{"compound": "orthorhombic W2C", "method": "DFT (PBEsol)", "volume [Å³ per atom]": 12}
{"compound": "ZrPt2NiSi4", "space_group": "Pm, No. 6", "system": "uniaxial [001] strain of +1.2%", "method": "DFT (PBEsol)", "volume [Å³ per atom]": 15}
{"compound": "In2Ga3AlSb6", "space_group": "P3m1", "method": "PET-MAD-S 1.6 (machine-learned potential)", "volume [Å³ per atom]": 31}
{"compound": "pyrite-type MgF2", "method": "PET-MAD-S 1.6+D3(BJ) (machine-learned potential)", "volume [Å³ per atom]": 10, "experimental value": "MgF2 (P42/mnm): volume = 10.88 Å³/atom (diffraction)"}
{"compound": "MnFePtCo", "space_group": "P4mm, No. 99", "method": "DFT (PBEsol)", "remark": "doubtful", "volume [Å³ per atom]": 12}
{"compound": "FeCoPdCu", "space_group": "Pmmm", "method": "DFT (PBEsol)", "volume [Å³ per atom]": 12}
{"compound": "GeZrO4", "space_group": "P-4m2, No. 115", "method": "DFT (PBE)", "volume [Å³ per atom]": 11, "experimental value": "GeZrO4 (I41/a): volume = 10.41 Å³/atom (diffraction)"}
{"compound": "PbSi5C6", "space_group": "P3m1, No. 156", "system": "+1.6% (10-10) biaxial strain", "method": "GFN1-xTB (tight binding)", "volume [Å³ per atom]": 12}
{"compound": "Si5Ge2Sn3", "space_group": "Cm, No. 8", "method": "DFT-LDA", "volume [Å³ per atom]": 23}
{"compound": "SbB3N4", "space_group": "P-6m2, No. 187", "method": "DFT-LDA", "volume [Å³ per atom]": 11}
{"compound": "GeSb2S2Te2", "space_group": "Cm", "system": "at 1 GPa", "method": "DFT-LDA", "volume [Å³ per atom]": 27}
{"compound": "MgZnO2", "space_group": "P4/mmm, No. 123", "system": "-0.75% (001) biaxial strain", "method": "PET-OMAD-S (machine-learned potential)", "volume [Å³ per atom]": 9}
{"compound": "HfZrTi2N4", "space_group": "Cmme, No. 67", "method": "r2SCAN meta-GGA", "volume [Å³ per atom]": 11}
{"compound": "HgCuAs", "space_group": "P4/nmm, No. 129", "system": "under an applied pressure of 6 GPa", "method": "vdW-DF-C09", "volume [Å³ per atom]": 17}
{"compound": "In4AlN5", "space_group": "C2/m", "method": "DFT (PBEsol)", "volume [Å³ per atom]": 12}
{"compound": "WNbAl10", "space_group": "P312", "system": "-2% uniaxial strain along [0001]", "method": "PET-OMat-S (machine-learned potential)", "volume [Å³ per atom]": 16}